First-principles data

LAK run on Zr2NbCN2 in P-3m1, on the lattice of Zr2VCN2 finished: average DOS within approximately ±0.2 eV of the Fermi level = 0.276 states/eV per atom
DFT (LDA) run on ordered In0.25Al0.75As in R3m finished: volume per atom = 23.6 Å^3/atom
DFT-r2SCAN run on zinc-blende InSb in F-43m (remark: doubtful: so small a gap may close between the k-points) finished: computed energy gap = 0.02 eV [experiment: band gap 0.17 eV (sphalerite, 300 K, direct)]
GW (G0W0@PBE) run on 2H-aluminum nitride, biaxial ε∥ = +1%, (0001) plane finished: computed lowest direct band-gap energy E_dir = 5.663 eV [experiment: unstrained AlN (hexagonal, P63mc): band gap 6.28 eV (0 K)]
DFT-PBEsol run on wurtzite ZnO in P63mc, +1% biaxial strain in the (0001) plane finished: harmonic mean of the directional hole effective masses = 0.407 m0, Hill shear modulus = 40.23 GPa, Young's modulus E in the Hill approximation = 110.2 GPa, elastic constant C11 = 200.6 GPa, elastic constant C12 = 121.4 GPa [experiment: unstrained ZnO (P63mc): shear modulus 44.3 GPa, Young's modulus 123 GPa, C11 207 GPa (300 K), C12 121.1 GPa (single crystal, 300 K); unstrained ZnO (wurtzite, P63mc): hole mass 0.59 m_e (single value)]
GLLB-SC run on zinc-blende AlP in F-43m, +2% uniaxial strain along [001] finished: harmonic mean of the directional hole effective masses = 0.392 m0
PW91 run on InAuAgSb in P3m1 finished: volume per atom = 23.7 Å^3/atom
PET-OMAD-S (machine-learned potential) run on L21 HfCu2Al finished: bulk modulus B = 133 GPa
DFT-r2SCAN run on α-gallium, at a pressure of 20 GPa finished: average DOS within approximately ±0.2 eV of the Fermi level = 0.129 states/eV per atom, Drude ħω_p (rms average over x, y and z) = 5.509 eV, ρ × λ (directional average) = 22.00 10⁻¹⁶ Ω m²
MACE-MPA-0 (machine-learned potential) run on α′-Ag3In, biaxial ε∥ = -1%, (001) plane finished: minimum optical phonon frequency ω_min at the Γ point (imaginary modes negative) = 80.33 cm-1
r²SCAN+rVV10 run on rock-salt sodium bromide in Fm-3m finished: volume per atom = 25.6 Å^3/atom [experiment: volume 26.65 Å³/atom (305 K, diffraction)]
vdW-DF-C09 run on rhombohedral sodium azide, initialized in the R-3m phase finished: E_form = -0.40 eV/atom [experiment: formation enthalpy 21.7 kJ/mol (298.15 K)]